{"formula": "beta-Si3N4 (0001) surface, 6.0 NH2/nm² + 6.0 NH/nm²", "case": "reaction Hf-N-H* + BCl3 → Hf-N-BCl2* + HCl (next cycle's ligand exchange; following N-H* + HfCl4 → N-HfCl3* + HCl and then N-HfCl3* + NH3 → N-HfCl2(NH2)* + HCl and then N-HfCl2(NH2)* + NH3 → N-HfCl(NH2)2* + HCl and then N-HfCl(NH2)2* + NH3 → N-Hf(NH2)3* + HCl; the grafted Hf is bonded to one N and two NH2 of the surface), 1.50 nm² cell", "xc": "r2SCAN+rVV10", "zero-point correction to the activation barrier (from an intermediate) [eV]": -0.16, "zero-point vibrational energy (ZPVE) correction to the TS energy, relative to the separated reactants [eV]": 0.09, "ΔZPE_ads before reaction [eV]": 0.11, "zero-point energy correction to the reaction energy from the separated reactants to the separated products [eV]": -0.09}
{"formula": "amorphous SiO2 with 4.1 OH/nm²", "case": "reaction Ru(PhEt)(Et-chd) → Ru(PhEt)* + Et-chd (Ru(PhEt)(Et-chd) = (1-ethyl-1,4-cyclohexadiene)(ethylbenzene)ruthenium) at a full inhibitor layer of acetic acid (bound by AcOH + OH* → C2H3O2* + H2O; 3.4 per nm²), less one molecule per cell,, 1.45 nm² cell, gas at 10 Pa", "xc": "transition-state theory on r2SCAN+rVV10", "remark": "not checked against measurements; crowded by its periodic images; from a constrained structure, not a true saddle; one patch of a glass that a learned potential made; the constraint may raise the top; the slab has a lower form; the true top may be higher; with estimated vibrations", "Arrhenius activation energy of the surface reaction starting from the adsorbed state at 250 °C [eV]": 2.47, "log10 of the pre-exponential factor for the reaction from the adsorbed state in s⁻¹ at 250 °C": 13.1, "log10[k(250 °C)/s⁻¹] for the adsorbed precursor state reacting": -10.7}
{"formula": "Mo3Al", "sg": "Pm-3n", "case": "H trapped at a vacancy of Al, H next to 3 Mo", "xc": "r²SCAN", "remark": "rough, from a coarse k-mesh", "relaxation volume [Å^3]": -4.6}
{"formula": "4H-SiC", "sg": "P63mc", "case": "Ca on Si's site, 4H polytype, quasi-cubic (k) Si site, charge -2, no free-carrier scattering, 1e20 defects/cm³, averaged over directions", "xc": "HSE06 (partly with r2SCAN force constants) + T-matrix and Boltzmann transport", "remark": "the same calculation in r2SCAN missed its lab check on dopants that give free carriers; the defect's scattering is probably a little low; from a small supercell, whose images affect the defect strongly", "200 K lattice thermal conductivity [W/(m K)]": 313, "400 K lattice thermal conductivity [W/(m K)]": 142, "600 K lattice thermal conductivity [W/(m K)]": 97.2}
{"formula": "gaseous FeOF2", "case": "name: difluorooxoiron", "xc": "B2GP-PLYP-D3(BJ)//ωB97X-D3(BJ)", "remark": "not checked against measurements; spin-contaminated; an electronic state is unsure; a ground state's spin is unsure", "IE_ad [eV]": 11.49}
{"formula": "slab model of the monoclinic HfO2 (010) surface (P21/c, free-standing, 6 cation layers)", "case": "with 2 × (O replaced by NH) on each face per 26 Å² cell", "xc": "r2SCAN+rVV10", "remark": "not checked against measurements; sensitive to the arrangement of H", "magnitude of the vacuum-level step across the film [eV]": 0.00, "ionisation potential shift relative to the clean slab (measured from the bulk valence band maximum, averaged over the two faces) [eV]": -2.48}
{"formula": "gas-phase dissociative electron attachment e⁻ + MgCl(OEt) → Mg(OEt) + Cl⁻", "xc": "r2SCAN-D4//ωB97X-D3(BJ)", "remark": "not checked against measurements", "thermochemical reaction threshold ΔE(0 K) [eV]": 1.15}
{"formula": "cubic zinc telluride", "case": "Cl interstitial (Cl_i)", "xc": "r2SCAN+rVV10 with HSE06 band edges", "remark": "a lower state may be missing; spin-orbit coupling matters here, and is left out", "(−1/+1) transition level above the valence band [eV]": 0.88, "(−1/+1) transition level below the conduction band [eV]": 1.44}
{"formula": "gas-phase ligand exchange between MoF6 and SiH2I2 to form MoF5I and SiH2FI", "xc": "PW6B95-D3(BJ)//ωB97X-D3(BJ)", "remark": "not checked against measurements", "reaction enthalpy ΔHr (298 K) [kJ mol⁻¹]": -24.2}
{"formula": "a single Cu adatom on W(110) with Pt in a quarter of its top layer", "xc": "transition-state theory on RPBE with r2SCAN+rVV10's prefactor", "remark": "not checked against measurements; the added element's arrangement is assumed", "rate constant k_hop(25 °C) per path, easiest direction [s⁻¹]": 2.1e+06, "rate constant k_hop(100 °C) per path, easiest direction [s⁻¹]": 3.2e+07, "rate constant k_hop(250 °C) per path, easiest direction [s⁻¹]": 7.3e+08, "rate constant k_hop(400 °C) per path, easiest direction [s⁻¹]": 4.1e+09}
{"formula": "amorphous InGaZnO4 with a low mass density of 5.53 g cm⁻³", "case": "In atom (bonded to 6 O at 2.06 to 2.36 Å), defect-free, quenched sample 8", "xc": "LAK on r2SCAN geometries", "remark": "such values missed their lab check, which had only other elements; a learned potential made the glass", "¹¹⁵In quadrupole coupling C_Q (eQV_zz/h) [MHz]": 217}
{"formula": "CH3CNHCH3 adsorbed on the Ir (111) facet", "xc": "rev-vdW-DF2", "remark": "this method missed its lab check", "formation energy w.r.t. CH4(g) + NH3(g) + H2(g) [eV]": 1.28}
{"formula": "EI fragmentation TaCl + e⁻ → Cl⁺ + Ta + 2e⁻ in the gas phase", "xc": "CCSD(T)//ωB97X-D3(BJ)", "remark": "not checked against measurements; a ground state's spin is unsure; an atom's spin-orbit lowering may be too small", "thermochemical reaction threshold ΔE(0 K) [eV]": 17.19}
{"formula": "As6 Ir7 Mg4", "sg": "Im-3m", "xc": "r²SCAN", "unit-cell parameter a [Å]": 8.116, "expt.": "a = 8.082 Å (diffraction)"}
{"formula": "atom of cobalt in place of silicon at the coincidence boundary between (0001)-oriented ruthenium and the Si-terminated (111) face of CoSi2", "case": "one antisite atom per 0.86 nm², matched at 7:13 surface cells, rotated by 5.2°, Ru strained by 2% and 2%", "xc": "GGA-PBEsol", "remark": "the same calculation in r2SCAN missed its lab check; an idealized interface, with no sites tried inside the Ru; the conductor would break within itself first", "change in work of separation per antisite atom from the Rice–Wang model, antisite on the CoSi2 fracture surface, negative for embrittlement [eV]": -0.70}
{"formula": "clean Ru(0001) surface", "case": "(cyclopentadienyl)tris(dimethylamido)hafnium adsorbed on a full inhibitor layer of methanesulfonic acid (bound by MeSO3H → CH3SO3* + ½ H2; 5.7 per nm²), 1.57 nm² cell", "xc": "transition-state theory on rev-vdW-DF2//r2SCAN+rVV10", "remark": "not checked against measurements; with estimated vibrations", "common logarithm of k_des in s⁻¹ for the molecularly adsorbed species leaving intact at 150 °C": 12.8}
{"formula": "CH3CCH2N(CH3)CH3* → N(CH3)2* + CH3CCH2* on Ni/Si-terminated NiSi(111)", "xc": "rev-vdW-DF2", "remark": "not checked against measurements", "reaction energy with each species adsorbed separately [eV]": -0.96}
{"formula": "wurtzite Al0.75Sc0.25N:O with 6.25% anion-site substitution and 2.08% of cation sites vacant for charge compensation", "case": "(0001) film at +3% biaxial strain, one quasi-random Al35Sc12N45O3 cell", "xc": "r2SCAN+rVV10", "Bader charge of Al (average) [e]": 2.49, "Bader charge of Sc (average) [e]": 1.92, "Bader charge of N (average) [e]": -2.34, "Bader charge of O (average) [e]": -1.60}
{"formula": "Ti3P", "sg": "P42/n", "xc": "rev-vdW-DF2", "remark": "not checked against measurements", "harmonic Gibbs free energy of formation at 200 °C from solid Ti and black phosphorus [eV/atom]": -0.860, "harmonic Gibbs free energy of formation at 300 °C from solid Ti and black phosphorus [eV/atom]": -0.855, "harmonic Gibbs free energy of formation at 400 °C from solid Ti and black phosphorus [eV/atom]": -0.850}
{"formula": "clean Mo(110) surface", "case": "reaction Mo(cht)(CO)3 → Mo(cht)(CO)3* (between the inhibitors; Mo(cht)(CO)3 = tricarbonyl(cycloheptatriene)molybdenum) at a full inhibitor layer of ethanol (bound by EtOH → C2H5O* + ½ H2; 5.9 per nm²), 1.54 nm² cell, gas at 10 Pa", "xc": "transition-state theory on optB88-vdW//r2SCAN+rVV10", "remark": "not checked against measurements; from a constrained structure, not a true saddle; the inhibitors move aside, over an unknown barrier; the top may be a constrained point on the way into the layer; with estimated vibrations", "Arrhenius activation energy of the surface reaction starting from the adsorbed state at 250 °C [eV]": 1.91, "log10[k(250 °C)/s⁻¹] for the adsorbed precursor state reacting": -8.3, "common logarithm of the rate coefficient for the reverse process (per second) at 250 °C": -19.3, "log10 of the probability of reaction per gas-surface collision at 250 °C": -20.1}
{"formula": "S segregated to the coincidence interface between Cu(111) and N-terminated wurtzite AlN(000-1)", "case": "one solute atom per 0.72 nm², matched at 13:9 surface cells, rotated by 13.9°, AlN strained by -2.2% and -2.2%", "xc": "RPBE", "remark": "the same calculation in r2SCAN missed its lab check; an idealized interface, with no sites tried inside the AlN; the fracture surfaces are metastable; the conductor would break within itself first; includes a transfer of charge that parted faces wouldn't have", "solute-induced change in the work of separation per solute atom in the Rice-Wang model, solute on the AlN side after fracture (negative = embrittling) [eV]": -1.31}
{"formula": "gaseous Mo(OEt)", "case": "name: ethoxomolybdenum", "xc": "PBE0-D3(BJ)//ωB97X-D3(BJ)", "remark": "not checked against measurements", "IP_vert [eV]": 7.28, "IE_ad [eV]": 7.05, "vertical electron affinity (VEA) [eV]": 0.45, "AEA [eV]": 0.51, "vertical detachment energy of the anion [eV]": 0.52}
{"formula": "Al3Sc", "sg": "Pm-3m", "case": "Ni on Al's site", "xc": "RPBE", "remark": "not checked against measurements", "relative formation energy of Ni (most stable site = 0) under extreme Al-rich conditions, at which a native defect forms at no energy cost [eV]": 0.24, "relative formation energy of Ni (most stable site = 0) under extreme Sc-rich conditions, at which a native defect forms at no energy cost [eV]": 0.00, "formation energy above that of the most favorable Ni site, for chemical potentials at the middle of their allowed range [eV]": 0.00}
{"formula": "aqueous cleavage of the Si-N bond of Si(OH)-NH at a corner of the cage Si4(NH)6, whose other corners bear H (a cluster model of silicon nitride) by acid hydrolysis with H3O⁺", "case": "3 further explicit waters, etchant at 1 mol/L, associative path", "xc": "PBE0-D3(BJ)/SMD//B3LYP-D4", "remark": "this method missed its lab check; ωB97M-V's Si-N barriers are far below those from measured etch rates", "activation free energy at 25 °C (largest rise from the reactants or any earlier minimum) [kJ mol⁻¹]": 24.7, "per-bond log10 TST rate (rate in s⁻¹) for 1 M etchant at T = 25 °C": 8.5}
{"formula": "aqueous-phase [Co(C2HO4)(H2O)5]+", "case": "octahedral, quartet, ligand bound by 1 carboxyl O, protonated at carboxyl O; ligand, in any protonation state: oxalate", "xc": "ωB97M-V/SMD//B3LYP-D4 with no outer waters", "Co–O(carboxyl) Wiberg bond index": 0.18, "WBI_min(Co–OH2)": 0.15, "greatest Co–Ow Wiberg index among the water ligands": 0.17}
{"formula": "amorphous phase of In-Ga-Zn-O with 1:3:6 cation stoichiometry", "case": "Ga atom (neighbours O at 1.85, 1.88, 1.92, 1.98 and 2.04 Å; nearest metal Zn at 2.78 Å; 4.06 Å from the defect) at an O vacancy (charge +1; the missing O was bonded to 2 Ga and 1 Zn; nearest metals Ga at 1.7 Å, Ga at 1.8 Å, Zn at 2.6 Å, Zn at 3.2 Å and Ga at 3.3 Å)", "xc": "LAK on r2SCAN geometries", "remark": "not checked against measurements; a learned potential made the glass; the isotropic part lacks core polarization; this form is never the stable one in HSE06", "⁶⁹Ga isotropic HFC constant [MHz]": -21.2, "smallest-magnitude principal value of the ⁶⁹Ga hyperfine tensor [MHz]": -20.8, "⁶⁹Ga hyperfine tensor eigenvalue of second-largest magnitude [MHz]": -21.3, "principal value of A(⁶⁹Ga) with the largest magnitude [MHz]": -21.7}
{"formula": "F on O's site in amorphous In-Zn oxide (In:Zn = 1:2)", "case": "at an O site originally bonded to Zn at 1.95 Å, Zn at 1.98 Å, In at 2.17 Å, In at 2.28 Å, Fermi level at the conduction band minimum, against ½F2 and ½O2", "xc": "r²SCAN", "remark": "a learned potential made the glass; not checked against measurements; one site in one model", "formation energy at charge +1 [eV]": -1.85}
{"formula": "Cr-substituted AlN in the rocksalt structure (Cr cation-site fraction 33.3%)", "case": "stress-free, one quasi-random Al32Cr16N48 cell", "xc": "GGA-PBEsol", "remark": "not checked against measurements; an electronic state is unsure", "a lattice parameter [Å]": 4.076}
{"formula": "Al2 Ni1 Sc1", "sg": "Cmcm", "xc": "HSE", "remark": "not checked against measurements", "spin-summed Fermi surface area [Å⁻²]": 19.2, "mean Fermi velocity vF [×10⁵ m/s]": 6.55, "Fermi-level DOS per atom [states/(eV atom)]": 0.328}
{"formula": "gas-phase ion-pair formation e⁻ + Cu(acac)(N2) → Cu(acac)⁻ + N2⁺ + e⁻", "case": "acac: acetylacetonato", "xc": "PBE0-D3(BJ)//ωB97X-D3(BJ)", "remark": "not checked against measurements", "thermochemical reaction threshold ΔE(0 K) [eV]": 16.15}
{"formula": "amorphous Ga2O3", "case": "Ga atom (bonded to 5 O at 1.86 to 1.99 Å), defect-free, quenched sample 1", "xc": "r2SCAN with semicore states", "remark": "such values missed their lab check; a learned potential made the glass; the sign means little, as η is near 1", "⁷¹Ga C_Q [MHz]": 23.1}
{"formula": "O atom elimination from MoO(OH)2 upon gas-phase electron capture to leave the Mo(OH)2⁻ anion", "xc": "r2SCAN-D4//ωB97X-D3(BJ)", "remark": "not checked against measurements; a ground state's spin is unsure", "thermochemical reaction threshold ΔE(0 K) [eV]": 6.31}